- Gd2Si2O7 (P21/c): r²SCAN largest on-site spin moment (sphere-integrated) 6.86 μ_B, relative energy of the lowest-lying non-altermagnetic spin structure (lowest altermagnet taken as zero) -0.8 meV per magnetic atom
- tetragonal Nb5Fe4Si4 (I4/m, #87): r²SCAN largest on-site spin moment (sphere-integrated) 2.60 μ_B, relative energy of the lowest-lying non-altermagnetic spin structure (lowest altermagnet taken as zero) -270 meV per magnetic atom
- tetragonal Y5Co2Rh (I4/mcm, #140): r²SCAN largest on-site spin moment (sphere-integrated) 1.21 μ_B, relative energy of the lowest-lying non-altermagnetic spin structure (lowest altermagnet taken as zero) -42 meV per magnetic atom
- monoclinic SrTiOsO6 (C2, #5): r²SCAN largest on-site spin moment (sphere-integrated) 0.80 μ_B
- Hg3Ni3PdO8 (C2/m): r2SCAN+U largest on-site spin moment (sphere-integrated) 1.68 μ_B
- monoclinic MnPt8Al2 (C2/m, #12): r²SCAN largest on-site spin moment (sphere-integrated) 4.03 μ_B
- NiPdO3 (C2/c): r2SCAN+U largest on-site spin moment (sphere-integrated) 1.58 μ_B, average spin splitting in the highest 1 eV of occupied states 0.053 eV, mean spin-splitting energy over the first 1 eV of the unoccupied bands 0.035 eV, relative energy of the lowest-lying non-altermagnetic spin structure (lowest altermagnet taken as zero) 0.4 meV per magnetic atom
- cubic Nb3V (Fm-3m, #225): r²SCAN largest on-site spin moment (sphere-integrated) 1.58 μ_B
- cubic MnCoRuGa (F-43m, #216): r²SCAN largest on-site spin moment (sphere-integrated) 3.29 μ_B
- tetragonal Hf5Co4Pt (P4/mmm, #123): r²SCAN largest on-site spin moment (sphere-integrated) 1.55 μ_B
- orthorhombic Na3Fe2Se4 (Pnma, #62): r²SCAN largest on-site spin moment (sphere-integrated) 3.42 μ_B, average spin splitting in the highest 1 eV of occupied states 0.017 eV, mean spin-splitting energy over the first 1 eV of the unoccupied bands 0.007 eV
- HfTaMn4 (P-3m1): r²SCAN largest on-site spin moment (sphere-integrated) 3.02 μ_B
- monoclinic RbMnCrSe3 (P21/m, #11): r2SCAN+rVV10 largest on-site spin moment (sphere-integrated) 3.96 μ_B
- CrPt2Cu (I4/mmm): r²SCAN largest on-site spin moment (sphere-integrated) 2.97 μ_B
- Rb2MnF4 (I4/mmm): r2SCAN+U largest on-site spin moment (sphere-integrated) 4.25 μ_B
- monoclinic CrMnAl24 (C2/m, #12): r²SCAN largest on-site spin moment (sphere-integrated) 2.01 μ_B
- shandite-type Co3In2S2: r²SCAN largest on-site spin moment (sphere-integrated) 0.96 μ_B
- orthorhombic MgCo2P (Pnma, #62): r²SCAN largest on-site spin moment (sphere-integrated) 1.13 μ_B, relative energy of the lowest-lying non-altermagnetic spin structure (lowest altermagnet taken as zero) -2.3 meV per magnetic atom
- trigonal Ba3Bi2FeO9 (P-3m1, #164): r2SCAN+U largest on-site spin moment (sphere-integrated) 3.91 μ_B
- monoclinic CeY3S6 (P21/m, #11): r²SCAN largest on-site spin moment (sphere-integrated) 0.99 μ_B
- monoclinic Y2MnSi2 (C2/m, #12): r²SCAN largest on-site spin moment (sphere-integrated) 3.47 μ_B
- Ca2Fe6P5 (I4/mmm): r²SCAN largest on-site spin moment (sphere-integrated) 2.36 μ_B
- orthorhombic La2Ni5Pt5 (Pmmm, #47): r²SCAN largest on-site spin moment (sphere-integrated) 0.64 μ_B
- hexagonal EuGaGe (P63/mmc, #194): r²SCAN largest on-site spin moment (sphere-integrated) 6.80 μ_B, relative energy of the lowest-lying non-altermagnetic spin structure (lowest altermagnet taken as zero) -10 meV per magnetic atom
- monoclinic K2MnP2O7 (P21/c, #14): r2SCAN+U largest on-site spin moment (sphere-integrated) 4.29 μ_B, relative energy of the lowest-lying non-altermagnetic spin structure (lowest altermagnet taken as zero) -1.3 meV per magnetic atom
- monoclinic FeBO3 (P21/c, #14): r2SCAN+U largest on-site spin moment (sphere-integrated) 3.86 μ_B, relative energy of the lowest-lying non-altermagnetic spin structure (lowest altermagnet taken as zero) -1.5 meV per magnetic atom; vs expt.: FeBO3 (R-3c): ordered moment 4.7 μB (for Fe, at 77 K)
- monoclinic LiUSiO5 (C2/c, #15): r2SCAN+U largest on-site spin moment (sphere-integrated) 0.90 μ_B, average spin splitting in the highest 1 eV of occupied states 0.003 eV, mean spin-splitting energy over the first 1 eV of the unoccupied bands 0.020 eV, relative energy of the lowest-lying non-altermagnetic spin structure (lowest altermagnet taken as zero) 0.0 meV per magnetic atom
- EuCu2Ge2 (I4/mmm): r²SCAN largest on-site spin moment (sphere-integrated) 6.73 μ_B; vs expt.: ordered moment 6.7 μB (polycrystal, for Eu, 5 K, neutron powder diffraction)
- trigonal ScCo3Al2 (P-3m1, #164): r²SCAN largest on-site spin moment (sphere-integrated) 0.76 μ_B
- orthorhombic Sc3Au2In2 (Cmmm, #65): r²SCAN largest on-site spin moment (sphere-integrated) 0.36 μ_B
- orthorhombic Cr2RhIr (Cmmm, #65): r²SCAN largest on-site spin moment (sphere-integrated) 2.79 μ_B, relative energy of the lowest-lying non-altermagnetic spin structure (lowest altermagnet taken as zero) -80 meV per magnetic atom
- orthorhombic CaY5 (Amm2, #38): r²SCAN largest on-site spin moment (sphere-integrated) 0.40 μ_B